Simulation summary

CdI2, two-dimensional (2D) nanosheet | DFT-PBEsol | formation energy: -0.8 eV/atom
zinc-blende AlSb | DFT (r2SCAN) | volume: 29 Å³/atom [measured: volume 28.86 Å³/atom (diffraction)]
hexagonal MgZn2O3 [P63mc], +1% biaxial strain in the (10-10) plane | DFT-PBE | volume: 12 Å³/atom
PbO, two-dimensional (2D) nanosheet | hybrid DFT (HSE06) | electron affinity: 1.7 eV
tetragonal LaBiTi2O6 [P4/mmm], at 8 GPa | DFT-PBEsol | density of states within about 0.2 eV of the Fermi level: 0.565 states/eV per atom
tetradymite-type Sb2SeTe2 | SevenNet-l3i5+D3(BJ) (machine-learned potential) | volume: 30 Å³/atom [measured: volume 30.32 Å³/atom (302 K, diffraction)]
triclinic Hf2ZrSnO8 [P1], +2.4% uniaxial strain along [001] | DFT-PBEsol | calculated band gap: 3.5 eV
HfWO4 [Pmmm] | DFT-PBEsol | calculated band gap: 0.0 eV